cobalt nickel titanium oxide (CoNiTi₂O₆) (R3, no. 146), +1.5% uniaxial deformation along [0001], cell otherwise fixed by PBEsol => largest atomic spin magnetic moment 2.508 μ_B, energy relative to the unstrained structure 1.494 meV atom⁻¹, σ (uniaxial, tension positive) 3.939 GPa, average DOS within approximately ±0.2 eV of the Fermi level 0.701 states/eV per atom, spin polarisation of the electronic states near the Fermi level -100 %
Ba2LaNbO6 (C2/m), -2% biaxial strain in the (001) plane by PBEsol => average volume per atom 15.6 Å³/atom [experiment: unstrained Ba2LaNbO6 (C2/m): volume = 15.61 Å³/atom (300 K, diffraction)]